Computed values

formula & space group & case & expt. & method & result \\
\hline
theta-tantalum nitride & - & - & - & DFT (PBE) & elastic constant C33 817.0 GPa; elastic constant C44 231.7 GPa \\
silver cobalt oxide & R-3m & constrained to the NaCoO2 lattice & - & DFT (PBEsol) & elastic constant C33 329.3 GPa; elastic constant C44 7.18 GPa; Poisson's ratio (Hill average) 0.453 \\
GeCdS2 & P4/mmm & - & - & rVV10 & elastic constant C33 136.5 GPa; elastic constant C44 29.08 GPa \\
InAlO3 & R3c & - & - & DFT (PBE) & elastic constant C33 239.5 GPa; elastic constant C44 84.00 GPa \\
In2AlPSb2 & I-4m2 & - & - & DFT (PBEsol) & elastic constant C33 77.32 GPa; elastic constant C44 33.68 GPa; Poisson's ratio (Hill average) 0.286; Vickers hardness (empirical estimate) 3.984 GPa; longitudinal speed of sound in a polycrystal 4.210 km/s; transverse speed of sound in a polycrystal 2.304 km/s \\
cadmium chloride & R-3m & - & - & vdW-DF-C09 & elastic constant C33 29.26 GPa; elastic constant C44 8.72 GPa; Poisson's ratio (Hill average) 0.302 \\
YSc2N3 & P-3m1 & - & - & r2SCAN meta-GGA & elastic constant C33 411.0 GPa; elastic constant C44 145.4 GPa; Poisson's ratio (Hill average) 0.198; longitudinal speed of sound in a polycrystal 8.927 km/s; transverse speed of sound in a polycrystal 5.480 km/s; elastic Debye temperature 776.8 K \\
wurtzite indium antimonide & - & - & InSb (F-43m): Poisson's ratio = 0.298 (isotropic average of measured elastic constants), longitudinal speed of sound = 3.59 km/s (293 K), transverse speed of sound = 1.91 km/s (293 K); InSb (sphalerite, F-43m): Vickers hardness = 2.2 GPa (50 g load) & r2SCAN+D3(BJ) & elastic constant C33 93.46 GPa; elastic constant C44 17.83 GPa; Poisson's ratio (Hill average) 0.282; Vickers hardness (empirical estimate) 3.384 GPa; longitudinal speed of sound in a polycrystal 3.610 km/s; transverse speed of sound in a polycrystal 1.988 km/s \\
SrCdO2 & R-3m & constrained to the SrCaO2 lattice & - & DFT (PBE) & elastic constant C33 153.0 GPa; elastic constant C44 20.32 GPa; Poisson's ratio (Hill average) 0.396; longitudinal speed of sound in a polycrystal 4.317 km/s; transverse speed of sound in a polycrystal 1.791 km/s; elastic Debye temperature 239.0 K \\
cadmoselite (cadmium selenide) & - & - & C33 = 81.7 GPa, C44 = 13.15 GPa (wurtzite, single crystal, 298 K, adiabatic), Poisson's ratio = 0.37, longitudinal speed of sound = 3.63 km/s, transverse speed of sound = 1540 m/s (hexagonal, class 6mm, piezoelectrically stiffened shear mode v4D), Debye temperature = 180 K & MS2 & elastic constant C33 80.56 GPa; elastic constant C44 12.51 GPa; Poisson's ratio (Hill average) 0.371; longitudinal speed of sound in a polycrystal 3.561 km/s; transverse speed of sound in a polycrystal 1.612 km/s; elastic Debye temperature 177.1 K \\
CsO3Cl & R3m & - & - & r2SCAN meta-GGA & elastic constant C33 21.57 GPa; elastic constant C44 9.87 GPa; Poisson's ratio (Hill average) 0.273; longitudinal speed of sound in a polycrystal 2.905 km/s; transverse speed of sound in a polycrystal 1.624 km/s; elastic Debye temperature 199.6 K \\
BaPbHf2O6 & P4/mmm & - & - & DFT (PBEsol) & elastic constant C33 357.8 GPa; elastic constant C44 78.96 GPa; Poisson's ratio (Hill average) 0.268; longitudinal speed of sound in a polycrystal 5.743 km/s; transverse speed of sound in a polycrystal 3.231 km/s; elastic Debye temperature 443.1 K \\